SnMgO2, 2D form, +2% biaxial strain in its plane
functional: GLLB-SC
hole conductivity effective mass (directional harmonic mean): 1.335 mₑ

Sc3V3Tl2C2 in P-4m2
functional: GGA-PBE
net magnetic moment μ: 0.30 Bohr magnetons per atom

AlB5N6 in P-62m, at 0.5 GPa
functional: r2SCAN+D4
calculated bandgap energy: 4.44 eV

murashkoite (FeP)
functional: GGA-PBE
largest local spin magnetic moment μ_spin: 0.601 μ_B
observed: ordered moment = 0.4 μB (for Fe, roughly, by neutron diffraction)

BiInO3 in Pnma
functional: WC
calculated lowest direct band-gap energy E_dir: 2.362 eV

Ru2IrCuAl4 in Pmmm, +2.25% biaxial strain in the (100) plane
functional: SevenNet-l3i5 (machine-learned potential)
volume per atom: 13.7 Å^3/atom

NaLaZr2O6 in Imm2
functional: r²SCAN
a-axis length: 5.809 Å
b: 8.095 Å
c: 5.752 Å
density: 5.407 g/cm³
mean distance to the closest neighbouring atom: 2.148 Å

BiIn3O6 in R3, +2.4% biaxial strain in the (11-20) plane, other dimensions held
functional: PW91
calculated lowest direct band-gap energy E_dir: 2.214 eV

ordered Si0.5Ge0.5 in Pmna, +1.5% shear strain between [100] and [010]
functional: MACE-MPA-0 (machine-learned potential)
strain energy: 0.479 meV/atom
tangential stress: 0.470 GPa

ordered HfSn0.5Ge0.5O4 in Cmmm, +0.75% biaxial strain in the (010) plane
functional: PBE0@PBE
calculated bandgap energy: 4.42 eV

ordered Hf0.75Zr0.25C in R-3m
functional: GGA-PBEsol
N(E) within ~0.2 eV of E_F: 0.146 states/eV per atom

beta-SiC, +2.25% biaxial strain in the (110) plane
functional: PBE+D3(BJ)
calculated lowest direct band-gap energy E_dir: 4.464 eV
observed: unstrained SiC (3C, F-43m): smallest direct gap = 6.0 eV (298 K)

AgNO3 in R3m
functional: SevenNet-l3i5 (machine-learned potential)
elastic stiffness coefficient c11: 56.77 GPa
elastic stiffness coefficient c12: 48.02 GPa
elastic stiffness coefficient c13: 9.20 GPa
elastic stiffness coefficient c33: 25.25 GPa
elastic stiffness coefficient c44: 0.08 GPa

ordered ScIn0.5Ga0.5Se3 in P-3m1
functional: GGA-PBE
volume per atom: 26.6 Å^3/atom

SnPbSi2Ge4 in I-4, +1% biaxial strain in the (001) plane
functional: GGA-PBE
volume per atom: 26.5 Å^3/atom

Ti3C2Al in P63/mmc
functional: GGA-PBE
density: 4.224 g/cm³
mean distance to the closest neighbouring atom: 2.234 Å
a-axis length: 3.078 Å
c: 18.65 Å
⟨d⟩ from the Al site to its 6 NNs: 2.903 Å
observed: density = 4.25 g/cm³ (hexagonal), a = 3.072 Å (hexagonal MAX phase (312), synchrotron powder XRD)